Within DFT (r2SCAN), Bi₃Al₂Ga₃Sb₂ [No. 5] (+2.4% biaxial (001) strain at constant perpendicular cell length) (remark: without LO-TO splitting) is found to have a highest-frequency Γ mode without LO–TO splitting of 279 1/cm. Within hybrid DFT (HSE06), CuGa2AsS2 [I-4m2] (+2% uniaxial strain along [100], other dimensions held) (remark: without LO-TO splitting) is found to have a highest-frequency Γ mode without LO–TO splitting of 343 1/cm. Within DFT (r2SCAN), Hg₃CdMgS₅ [No. 160] (-4.5% biaxial (10-10) strain at constant perpendicular cell length) (remark: without LO-TO splitting) is found to have a highest-frequency Γ mode without LO–TO splitting of 403 1/cm. AlInPAs [No. 160] was studied in DFT-PBEsol (remark: without LO-TO splitting), where its highest-frequency Γ mode without LO–TO splitting equals 429 1/cm. Within r2SCAN+D3(BJ), BiAlSe [No. 11] (+1.2% strain applied along the [010] axis) (remark: without LO-TO splitting) is found to have a highest-frequency Γ mode without LO–TO splitting of 391 1/cm. Within MACE-MPA-0 (machine-learned potential), Sn₂Sc₆C [No. 164] (remark: without LO-TO splitting) is found to have a highest-frequency Γ mode without LO–TO splitting of 478 1/cm. ZnRuTi₂ [No. 123] (+1% strain applied along the [001] axis) was studied in DFT (r2SCAN) (remark: without LO-TO splitting), where its highest-frequency Γ mode without LO–TO splitting equals 309 1/cm. Within MACE-MPA-0 (machine-learned potential), CuMgNaSe₂ [No. 13] (remark: without LO-TO splitting) is found to have a highest-frequency Γ mode without LO–TO splitting of 317 1/cm. Within DFT-PBEsol, Au3Zn [Cmmm] (remark: without LO-TO splitting) is found to have a highest-frequency Γ mode without LO–TO splitting of 179 1/cm. Within AM05, La3YO [Pm-3m] (remark: without LO-TO splitting) is found to have a highest-frequency Γ mode without LO–TO splitting of 284 1/cm. SbSO [No. 139] (+2% [110] uniaxial strain, lateral dimensions fixed) was studied in DFT-PBEsol (remark: without LO-TO splitting), where its highest-frequency Γ mode without LO–TO splitting equals 504 1/cm. Experiment gives unstrained Bi2Se3 (R-3m) a highest zone-centre phonon of 173 cm⁻¹ (Raman). Within DFT (LDA), rhombohedral Bi₂Se₃ [No. 166] (+2.4% [11-20] uniaxial strain, lateral dimensions fixed) (remark: without LO-TO splitting) is found to have a highest-frequency Γ mode without LO–TO splitting of 175 1/cm. Within DFT-PBEsol, RuAg₂Br₆ [No. 225] (constrained to the K₂RuBr₆ lattice) (remark: without LO-TO splitting) is found to have a highest-frequency Γ mode without LO–TO splitting of 247 1/cm. Within EAM (force field), Al₂AgTi [No. 225] (remark: without LO-TO splitting) is found to have a highest-frequency Γ mode without LO–TO splitting of 225 1/cm. WH [No. 194] (ε_biax = -1.5% in the (0001) plane) was studied in DFT-PBEsol (remark: without LO-TO splitting), where its highest-frequency Γ mode without LO–TO splitting equals 1079 1/cm. AlGaBP₃ [No. 156] was studied in DFT (LDA) (remark: without LO-TO splitting), where its highest-frequency Γ mode without LO–TO splitting equals 713 1/cm.